NbScO₄ in P4̄m2, tetragonal (on the lattice of YNbO4) was studied in PBEsol (remark: doubtful), where its directionally averaged hole effective mass (harmonic mean) equals 1.671 m_0.

In the lab, unstrained PbCsBr3 (Pnma) shows a hole mass of 0.24 m_e (single crystal, angle-resolved photoelectron spectroscopy). cubic perovskite PbCsBr₃ (-1.5% uniaxial strain along [110]) was studied in PBEsol, where its directionally averaged hole effective mass (harmonic mean) equals 0.132 m_0, its energy relative to the unstrained structure equals 0.423 meV/atom and its axial stress under uniaxial loading (tensile positive) equals -0.214 GPa.

SnTiPb₂O₆ in Pmm2, orthorhombic was studied in PBE, where its directionally averaged hole effective mass (harmonic mean) equals 0.621 m_0.

MgGeAs2 in Pna21 was studied in PW91, where its directionally averaged hole effective mass (harmonic mean) equals 0.166 m_0.

TiHfPb₂O₆ in Fm3̄m, cubic (+2% biaxial strain in the (001) plane, other dimensions held) was studied in r2SCAN, where its directionally averaged hole effective mass (harmonic mean) equals 0.478 m_0 and its average in-plane stress (tensile positive) equals 7.942 GPa.

YLaNa₂O₄ in C2/m, monoclinic (-1% uniaxial strain along [100]) was studied in PBEsol, where its directionally averaged hole effective mass (harmonic mean) equals 1.429 m_0, its energy relative to the unstrained structure equals 0.414 meV/atom and its axial stress under uniaxial loading (tensile positive) equals -0.901 GPa.

Within PBEsol, an atomically thin sheet of Sc₃BiSe₃Te₃ is found to have a directionally averaged hole effective mass (harmonic mean) of 0.349 m_0.

Sn₄ZnCdO₁₀ in Amm2, orthorhombic was studied in revTPSS (remark: doubtful), where its directionally averaged hole effective mass (harmonic mean) equals 1.218 m_0.

TiHfO₄ in I4₁md, tetragonal (at 15 GPa) was studied in revTPSS, where its directionally averaged hole effective mass (harmonic mean) equals 1.854 m_0.

LiInH₂F₂ in R3m, rhombohedral (at 8 GPa) was studied in RPBE, where its directionally averaged hole effective mass (harmonic mean) equals 0.784 m_0.

Within r2SCAN, Al₂LuLaO₆ in P3̄m1, trigonal is found to have a directionally averaged hole effective mass (harmonic mean) of 2.008 m_0.

HgCsAs₃O₆ in R3, rhombohedral (-1% biaxial strain in the (0001) plane) was studied in TPSS, where its directionally averaged hole effective mass (harmonic mean) equals 0.949 m_0.